DFT results

Calculations on Ba3MoO6 (space group C2/m, no. 12) (+0.75% equibiaxial strain in (001)) with DFT-r2SCAN yield a lattice parameter along the a axis of 10.58 Å, a lattice parameter b of 6.137 Å, a length of lattice vector c of 6.300 Å, a density ρ of 5.910 g cm⁻³, an average distance from each atom to its closest neighbor of 2.149 Å and a d_min(O–first shell) of 1.930 Å. Calculations on Ca2AgAu (space group Amm2, no. 38) with DFT-r2SCAN yield a V/N of 25.9 Å³ per atom. Calculations on YZnPO (space group R-3m, no. 166) (+4.5% [1-100]/[11-20] shear strain) with DFT (LDA) yield a strain energy per atom of 6.275 meV atom⁻¹ and a shear stress of 2.867 GPa. With PET-OMAD-S (machine-learned potential), we obtain for Zn3SbI3 (space group Pm, no. 6) a bulk elastic modulus of 20 GPa. With PET-OMat-S (machine-learned potential), we obtain for SrRuGe3 (space group I4mm) a C44 of 26.44 GPa, a ν_VRH of 0.336, a longitudinal acoustic velocity (polycrystalline average) of 4.092 km/s, a transverse sound velocity vt of the polycrystalline aggregate of 2.033 km/s and a Debye temperature (elastic) of 246.7 K. Calculations on Y2Zr3Zn2 (space group R3m) with HISS (remark: doubtful: the average over energy may be far from the value at the Fermi level itself, and can even change the other way) yield an electronic density of states near the Fermi level (within about 0.2 eV) of 0.340 states/eV per atom. Calculations on SrGaAlTe4 (space group P4/nbm, no. 125) with r2SCAN+D3(BJ) yield a lowest ω_opt(Γ) (< 0 if imaginary) of 42.82 cm⁻¹. Calculations on Al3PAs2 (space group P3m1, no. 156) (under 6 GPa pressure) with DFT-HSE06 yield a calculated E_gap of 1.94 eV. With DFT-r2SCAN, we obtain for 9R-BaRuO3 (space group R-3m) (-1.2% uniaxial strain along [11-20]) a strain energy per atom of 0.953 meV atom⁻¹ and a σ_uniaxial (tensile > 0) of -1.844 GPa. With rigid-ion Morse (force field), we obtain for CaTi2O5 (space group C2, no. 5) a bulk elastic modulus of 131 GPa. Calculations on hexagonal FeGe (space group P6/mmm, no. 191) (-3.6% axial strain in the [1-100] direction) with PET-OMat-S (machine-learned potential) yield a strain energy per atom of 12.36 meV atom⁻¹ and a σ_uniaxial (tensile > 0) of -7.446 GPa. Calculations on Eu2O2S (space group P-3m1) with DFT-HSE06 (remark: doubtful) yield a calculated E_gap of 1.79 eV. With DFT-PBEsol, we obtain for CoNi3 (space group P4/mmm, no. 123) a V/N of 10.4 Å³ per atom. Calculations on TaNbCr4C4N2 (space group Imm2) with MACE-MPA-0 (machine-learned potential) yield a bulk elastic modulus of 278 GPa. Calculations on Mg3Hg2Te5 (space group R3m) with DFT-r2SCAN yield an electron effective mass of 0.08 mₑ. With SevenNet-l3i5 (machine-learned potential), we obtain for MoTiAl2 (space group P4/mmm, no. 123) (remark: doubtful: the cell is unstable against strain in DFT) a bulk elastic modulus of 140 GPa. Calculations on Pb2CoZnO2Se2 (space group P3m1, no. 156) with DFT-PBEsol (remark: not the ground state) yield a net magnetization of 0.35 Bohr magnetons per atom. Calculations on BAl6N6As (space group R3m, no. 160) with PET-OMAD-S (machine-learned potential) (remark: without LO-TO splitting) yield a top zone-centre optical mode of 1097 cm⁻¹. With DFT-HSE06, we obtain for Ru3ZnGa2 (space group P4/mmm, no. 123) a lowest ω_opt(Γ) (< 0 if imaginary) of 111.7 cm⁻¹. Calculations on TiSiO4 (space group F-43m) with MACE-MPA-0 (machine-learned potential) yield a formation enthalpy of -3.04 eV per atom. With DFT-PBEsol, we obtain for TiPd2Sn (space group I4/mmm, no. 139) a Debye temperature (elastic) of 220.8 K. When TiPd2Sn (I4/mmm) is measured, the Debye temperature is 237 K (polycrystal, calorimetric, low-temperature specific heat). Calculations on LiGaSSe (space group I212121) with DFT-PBEsol (remark: without LO-TO splitting) yield a top zone-centre optical mode of 372 cm⁻¹. Calculations on MgBeSn2P2As2 (space group P1, no. 1) with DFT-PBEsol (remark: doubtful) yield an electron effective mass of 0.22 mₑ. With DD-RSH-CAM, we obtain for CsRbTeF6 (space group P3, no. 143) a calculated direct gap Eg,dir of 9.014 eV. Calculations on NbMoPtAl5 (space group Pmm2, no. 25) with DFT-r2SCAN yield a calculated E_gap of 0.00 eV. Calculations on V3Zn6Al2Ga (space group C2/m, no. 12) with DFT-HSE06 yield a V/N of 13.9 Å³ per atom. Calculations on CaIrB (space group P-6m2, no. 187) with N12 (remark: doubtful) yield an unscreened plasma frequency along c of 2.779 eV. With DFT-PBEsol, we obtain for YNaSe2 (space group P-3m1, no. 164) a calculated direct gap Eg,dir of 2.484 eV. With DFT-r2SCAN, we obtain for InSeS (space group P21/c, no. 14) a formation enthalpy of -0.54 eV per atom. With DFT-PBEsol, we obtain for Pb2GeSi7 (space group R3m) a V/N of 23.6 Å³ per atom. Calculations on Nb6C2ON3 (space group Cm, no. 8) (+2.4% equibiaxial strain in (001)) with DFT-r2SCAN yield a lattice parameter along the a axis of 10.81 Å, a lattice parameter b of 5.998 Å, a length of lattice vector c of 5.169 Å, a density ρ of 7.326 g cm⁻³, an average distance from each atom to its closest neighbor of 2.097 Å and a d_min(C–first shell) of 2.076 Å. Calculations on Sr2Zn4AlGaGe2 (space group Amm2, no. 38) with r2SCAN+SOC yield a V/N of 20.2 Å³ per atom.